DFT results

- In4Sb3P [P-43m]: PBEsol Vickers hardness (empirical estimate) 3.388 GPa, longitudinal speed of sound in a polycrystal 3.741 km/s, transverse speed of sound in a polycrystal 2.015 km/s, elastic Debye temperature 210.7 K
- zinc-blende indium(III) phosphide [#216]: PET-MAD-S 1.6 (machine-learned potential) Vickers hardness (empirical estimate) 4.507 GPa, longitudinal speed of sound in a polycrystal 4.707 km/s, transverse speed of sound in a polycrystal 2.518 km/s, elastic Debye temperature 283.7 K [lab value: Vickers hardness 435 kgf/mm² (sphalerite, square pyramid, H50 load), longitudinal speed of sound 5.13 km/s (zincblende, 300 K), transverse speed of sound 3.1 km/s (zincblende, 300 K), Debye temperature 321 K (zincblende, 300 K)]
- B4PN3 [#215]: GFN1-xTB (tight binding) Vickers hardness (empirical estimate) 36.34 GPa, longitudinal speed of sound in a polycrystal 13.70 km/s, transverse speed of sound in a polycrystal 8.582 km/s, elastic Debye temperature 1445 K
- cubic indium(III) nitride: LDA Vickers hardness (empirical estimate) 8.350 GPa, longitudinal speed of sound in a polycrystal 5.582 km/s, transverse speed of sound in a polycrystal 2.811 km/s, elastic Debye temperature 378.2 K [lab value: InN (P63mc): Vickers hardness 11.2 GPa, Debye temperature 660 K (calorimetric, fit over narrow temperature range, heat capacity Debye fit)]
- indium(III) antimonide-I: PBEsol Vickers hardness (empirical estimate) 3.156 GPa, longitudinal speed of sound in a polycrystal 3.543 km/s, transverse speed of sound in a polycrystal 1.909 km/s, elastic Debye temperature 195.4 K [lab value: Knoop hardness 2.2 GPa (sphalerite, 25 g load), longitudinal speed of sound 3.59 km/s (293 K), transverse speed of sound 1.91 km/s (293 K), Debye temperature 208 K (from elastic constants)]
- zinc-blende gallium(III) antimonide [#216]: PET-OMAD-S (machine-learned potential) Vickers hardness (empirical estimate) 3.932 GPa, longitudinal speed of sound in a polycrystal 3.851 km/s, transverse speed of sound in a polycrystal 2.161 km/s, elastic Debye temperature 234.4 K [lab value: microindentation hardness 4.48 GPa, longitudinal speed of sound 4.26 km/s (298 K), transverse speed of sound 2.52 km/s, Debye temperature 266 K (zincblende, 300 K)]
- zinc-blende SiGe: GFN1-xTB (tight binding) Vickers hardness (empirical estimate) 5.869 GPa, longitudinal speed of sound in a polycrystal 5.954 km/s, transverse speed of sound in a polycrystal 3.280 km/s, elastic Debye temperature 381.9 K
- In4N3P [#215]: r2SCAN Vickers hardness (empirical estimate) 6.772 GPa, longitudinal speed of sound in a polycrystal 5.286 km/s, transverse speed of sound in a polycrystal 2.691 km/s, elastic Debye temperature 343.6 K
- In3GaSb4 [#215]: revPBE+D3 (remark: doubtful) Vickers hardness (empirical estimate) 2.226 GPa, longitudinal speed of sound in a polycrystal 3.443 km/s, transverse speed of sound in a polycrystal 1.645 km/s, elastic Debye temperature 169.5 K
- diamond-cubic germanium: rev-vdW-DF2 Vickers hardness (empirical estimate) 6.326 GPa, longitudinal speed of sound in a polycrystal 4.751 km/s, transverse speed of sound in a polycrystal 2.897 km/s, elastic Debye temperature 329.5 K [lab value: Vickers hardness 780 kgf/mm² (diamond), longitudinal speed of sound 5.41 km/s, transverse speed of sound 3.1 km/s (293 K), Debye temperature 362 K]
- SnSi7 [#215]: PET-OMat-S (machine-learned potential) Vickers hardness (empirical estimate) 7.669 GPa, longitudinal speed of sound in a polycrystal 7.015 km/s, transverse speed of sound in a polycrystal 4.136 km/s, elastic Debye temperature 486.6 K
- In4SbP3 [#215]: PBE+D3(BJ) Vickers hardness (empirical estimate) 4.005 GPa, longitudinal speed of sound in a polycrystal 4.291 km/s, transverse speed of sound in a polycrystal 2.303 km/s, elastic Debye temperature 252.2 K
- BN [F-43m]: PET-MAD-S 1.6 (machine-learned potential) Vickers hardness (empirical estimate) 55.75 GPa, longitudinal speed of sound in a polycrystal 15.59 km/s, transverse speed of sound in a polycrystal 10.24 km/s, elastic Debye temperature 1853 K [lab value: Vickers hardness 5000 kgf/mm², or 49.03 GPa (cubic, rounded value), longitudinal speed of sound 16365 m/s (cubic, polycrystal, sintered single-phase compact), transverse speed of sound 11200 m/s (zinc blende, orientational average, inelastic X-ray scattering), Debye temperature 1700 K (zincblende, derived from infrared spectrum, infrared spectroscopy)]
- Ga4SbAs3 [#215]: GFN1-xTB (tight binding) Vickers hardness (empirical estimate) 3.806 GPa, longitudinal speed of sound in a polycrystal 4.205 km/s, transverse speed of sound in a polycrystal 2.218 km/s, elastic Debye temperature 251.4 K
- diamond cubic elemental silicon [#227]: Tersoff (force field) Vickers hardness (empirical estimate) 8.626 GPa, longitudinal speed of sound in a polycrystal 8.673 km/s, transverse speed of sound in a polycrystal 4.950 km/s, elastic Debye temperature 603.3 K [lab value: Knoop hardness 1150 kgf/mm², or 11.28 GPa (cubic, 298 K), longitudinal speed of sound 8600 m/s, transverse speed of sound 5.34 km/s, Debye temperature 640 K (diamond, 300 K)]
- zinc-blende gallium(III) nitride: LDA Vickers hardness (empirical estimate) 15.84 GPa, longitudinal speed of sound in a polycrystal 7.657 km/s, transverse speed of sound in a polycrystal 4.169 km/s, elastic Debye temperature 613.1 K [lab value: Knoop hardness 1830 kgf/mm² (zincblende); GaN (P63mc): longitudinal speed of sound 7.8 km/s (from the single-crystal elastic constants), transverse speed of sound 4.444 km/s (single crystal, average of measured single-crystal elastic constants); GaN (wurtzite, P63mc): Debye temperature 600 K]
- α-elemental tin: GFN1-xTB (tight binding) Vickers hardness (empirical estimate) 2.568 GPa, longitudinal speed of sound in a polycrystal 3.774 km/s, transverse speed of sound in a polycrystal 1.724 km/s, elastic Debye temperature 177.8 K [lab value: Debye temperature 210 K (gray, calorimetric, low-temperature limit); Sn (I41/amd): Vickers hardness 0.05 GPa, longitudinal speed of sound 3.32 km/s (polycrystal, 295 K); Sn (β-Sn (white), I41/amd): transverse speed of sound 1650 m/s (293 K)]
- Si7C [#215]: PET-OMat-S (machine-learned potential) Vickers hardness (empirical estimate) 9.859 GPa, longitudinal speed of sound in a polycrystal 8.754 km/s, transverse speed of sound in a polycrystal 5.140 km/s, elastic Debye temperature 653.1 K
- Al4AsP3 [#215]: GFN1-xTB (tight binding) Vickers hardness (empirical estimate) 5.401 GPa, longitudinal speed of sound in a polycrystal 6.627 km/s, transverse speed of sound in a polycrystal 3.659 km/s, elastic Debye temperature 437.0 K
- In3GaAs4 [#215]: PBE (remark: doubtful) Vickers hardness (empirical estimate) 3.149 GPa, longitudinal speed of sound in a polycrystal 3.869 km/s, transverse speed of sound in a polycrystal 1.989 km/s, elastic Debye temperature 218.1 K
- zinc-blende indium(III) arsenide [#216]: PET-MAD-S 1.6 (machine-learned potential) Vickers hardness (empirical estimate) 3.542 GPa, longitudinal speed of sound in a polycrystal 3.948 km/s, transverse speed of sound in a polycrystal 2.057 km/s, elastic Debye temperature 224.6 K [lab value: Vickers hardness 3.3 GPa (sphalerite), longitudinal speed of sound 4.35 km/s, transverse speed of sound 2.35 km/s, Debye temperature 249 K (sphalerite, 0 K)]
- Ga2AlP2Sb [#156]: PBE (remark: doubtful) Vickers hardness (empirical estimate) 5.470 GPa
- In4P3N [#215]: SevenNet-l3i5 (machine-learned potential) Vickers hardness (empirical estimate) 4.119 GPa, longitudinal speed of sound in a polycrystal 4.355 km/s, transverse speed of sound in a polycrystal 2.313 km/s, elastic Debye temperature 270.4 K
- InB3Sb4 [#215]: PBEsol (remark: doubtful) Vickers hardness (empirical estimate) 7.311 GPa, longitudinal speed of sound in a polycrystal 4.859 km/s, transverse speed of sound in a polycrystal 2.819 km/s, elastic Debye temperature 334.4 K
- Al4SbP3 [P-43m]: GFN1-xTB (tight binding) Vickers hardness (empirical estimate) 4.703 GPa, longitudinal speed of sound in a polycrystal 6.136 km/s, transverse speed of sound in a polycrystal 3.206 km/s, elastic Debye temperature 380.5 K
- B3 aluminium phosphide: PET-OMAD-S+D3(BJ) (machine-learned potential) Vickers hardness (empirical estimate) 6.442 GPa, longitudinal speed of sound in a polycrystal 7.744 km/s, transverse speed of sound in a polycrystal 4.207 km/s, elastic Debye temperature 515.1 K [lab value: microindentation hardness 5.5 GPa, Debye temperature 687 K (300 K)]
- GaIn3N4 [#215]: PBEsol+D3(BJ) (remark: doubtful) Vickers hardness (empirical estimate) 8.744 GPa, longitudinal speed of sound in a polycrystal 5.797 km/s, transverse speed of sound in a polycrystal 2.903 km/s, elastic Debye temperature 400.3 K
- zinc-blende tin monocarbide: MACE-MPA-0 (machine-learned potential) Vickers hardness (empirical estimate) 7.292 GPa, longitudinal speed of sound in a polycrystal 5.420 km/s, transverse speed of sound in a polycrystal 2.674 km/s, elastic Debye temperature 354.2 K
- Ga4PN3 [P-43m]: MACE-MPA-0 (machine-learned potential) Vickers hardness (empirical estimate) 7.826 GPa, longitudinal speed of sound in a polycrystal 5.559 km/s, transverse speed of sound in a polycrystal 3.131 km/s, elastic Debye temperature 432.2 K
- Ga4Sb3P [#215]: WC Vickers hardness (empirical estimate) 5.003 GPa, longitudinal speed of sound in a polycrystal 4.365 km/s, transverse speed of sound in a polycrystal 2.519 km/s, elastic Debye temperature 278.1 K
- 3C-gallium(III) phosphide: GFN1-xTB (tight binding) Vickers hardness (empirical estimate) 5.972 GPa, longitudinal speed of sound in a polycrystal 5.718 km/s, transverse speed of sound in a polycrystal 3.264 km/s, elastic Debye temperature 382.4 K [lab value: Knoop hardness 945 kgf/mm², or 9.27 GPa (zincblende), longitudinal speed of sound 6.32 km/s (298 K), transverse speed of sound 3.75 km/s, Debye temperature 436 K (calorimetric, low-temperature limit)]
- Si7Ge [P-43m]: PET-OMat-S (machine-learned potential) Vickers hardness (empirical estimate) 8.885 GPa, longitudinal speed of sound in a polycrystal 7.765 km/s, transverse speed of sound in a polycrystal 4.676 km/s, elastic Debye temperature 560.1 K